First-principles data

Within PBE, the potassium nickel gold silicide K₄Ni₆AuSi₂ [R3̄m] is found to have a magnetic moment of 0.0 μB/atom.

Ca₂ClP [P3m1] was studied in PET-MAD-S 1.6 (machine-learned potential), where its elastic constant C44 equals 2.09 GPa and its Poisson's ratio (Hill average) equals 0.388.

CHfNNb [R3m] (+3% strain along [11̄00], no Poisson relaxation) was studied in TPSS, where its density of states within about 0.2 eV of the Fermi level equals 0.347 states/eV per atom and its mean Fermi velocity equals 6.434 10⁵ m/s.

Within PBE, intermetallic AgIn [Pm3̄m] is found to have a volume of 22 Å³/atom.

Ge₂Si [P3m1] (under biaxial strain of +4.5% in the (0001) plane) was studied in SevenNet-l3i5 (machine-learned potential), where its volume equals 24 Å³/atom.

B₆N₅Sb [Amm2] was studied in PBE+D3(BJ), where its volume equals 10 Å³/atom.

Within PBE, TiGe [F-43m] (remark: without LO-TO splitting) is found to have a highest zone-center phonon of 243 cm-1.

the tin silicide SnSi₅ [P3m1] was studied in HSE06, where its theoretical band gap equals 0.7 eV.

the potassium silver vanadium telluride K₂AgVTe₄ [Fddd] was studied in PBEsol, where its density equals 4.766 g/cm³, its mean distance to the nearest neighbour equals 2.792 Å, its lattice constant a equals 6.175 Å, its lattice constant b equals 13.76 Å, its lattice constant c equals 24.52 Å and its mean distance from the Te site to its 2 nearest neighbours equals 2.622 Å.

intermetallic RhCo [R3̄m] ([11̄00] axis strained uniaxially by +2%) was studied in PBE, where its density of states within about 0.2 eV of the Fermi level equals 1.489 states/eV per atom, its mean Fermi velocity equals 3.603 10⁵ m/s, its spin polarisation near the Fermi level equals -21.69 % and its largest spin moment on one atom equals 1.827 μB.

Within PBE, the strontium calcium titanium oxide SrCaTi₂O₆ [P4/mmm] (under 2.5 GPa) is found to have a volume of 12 Å³/atom.

Within PBE, the barium lead tin oxide BaPbSn₂O₆ [P4/mmm] ([001] axis strained uniaxially by +0.5%) is found to have an electron effective mass of 0.21 m_e.

wurtzite HgSe [P63mc] was studied in r²SCAN, where its volume equals 30 Å³/atom. As measured, HgSe (F-43m) has a volume of 28.07 Å³/atom (diffraction).

Within LDA (VWN), intermetallic CaMg₂Bi₂ [P3̄m1] ([0001] axis strained uniaxially by +3%) is found to have an electron effective mass of 0.03 m_e.

intermetallic YFe₂ [P6₃/mmc] (spin-restricted) was studied in WC (remark: doubtful: it includes the strain energy of another functional's geometry), where its energy relative to the ferromagnetic start equals 137.0 meV per Fe atom.

Within PET-OMat-S (machine-learned potential), Cu₄Mg₄S₅Se₃ [R3m] is found to have a formation energy of -0.7 eV/atom.

Within PBE, TaMo [Cmmm] is found to have a volume of 17 Å³/atom.

Within HSEsol, Cl₃Fe₂N₃Sc₂ [P6̄m2] (remark: not the ground state) is found to have a magnetic moment of 0.8 μB/atom.

westerveldite (AsFe) (under biaxial strain of +2.4% in the (010) plane, other dimensions fixed) was studied in PBE, where its mean distance to the nearest neighbour equals 2.373 Å, its shortest distance from Fe to its first shell of neighbours equals 2.373 Å and its longest distance from Fe to its first shell of neighbours equals 2.556 Å.

Within HSE06, a freestanding sheet of indium sulfide InS (uniaxially strained by -2.4% along a shortest lattice vector) is found to have an ionization potential of 7.0 eV.

Within PBE, the hafnium zirconium nitride Hf₃Zr₂N₅ [C2/m] ([001] axis strained uniaxially by -0.8%) is found to have a longest distance from Hf to its first shell of neighbours of 2.283 Å and a mean transverse strain of 0.183 %.

the vanadium silicide VSi [Pnma] was studied in r²SCAN, where its volume equals 13 Å³/atom.

Within PBEsol, CoFPSn [P4/mmm] is found to have a longitudinal speed of sound in a polycrystal of 4.549 km/s, a transverse speed of sound in a polycrystal of 2.218 km/s and an elastic Debye temperature of 290.6 K.

Within rev-vdW-DF2, AlB₃N₃P [Imm2] (under 3 GPa) is found to have a volume of 11 Å³/atom.

the magnesium cadmium zinc oxide MgCdZn₂O₄ [Pm] (strained +3% in shear between [100] and [010]) was studied in PBE0@PBE, where its theoretical smallest direct gap equals 3.049 eV.

the indium aluminum nitride InAlN₂ [P3m1] (under biaxial strain of -1.5% in the (0001) plane) was studied in LDA, where its volume equals 12 Å³/atom.

intermetallic Co₇Ru [Im3̄m] was studied in SevenNet-l3i5 (machine-learned potential) (remark: without LO-TO splitting), where its highest zone-center phonon equals 283 cm-1.

the hafnium tantalum silicide HfTa₂Si₆ [C222] was studied in PBE, where its density of states within about 0.2 eV of the Fermi level equals 0.214 states/eV per atom.

Within PBEsol, GeMgO₈V₂ [Amm2] (remark: doubtful) is found to have an electron effective mass of 1.40 m_e.

A freestanding sheet of GeTe (under an in-plane biaxial strain of +2%) was studied in rSCAN, where its theoretical band gap equals 1.1 eV.

Within PBEsol, the molybdenum niobium nitride MoNbN₂ [P4/mmm] (fixed HfNbN₂ cell) is found to have a density of states within about 0.2 eV of the Fermi level of 0.675 states/eV per atom, a mean Fermi velocity of 5.242 10⁵ m/s and a largest spin moment on one atom of 0.001 μB.

Within PBE+U, Ba3HfTi2O9 [P4mm] is found to have an electron effective mass of 0.75 m_e.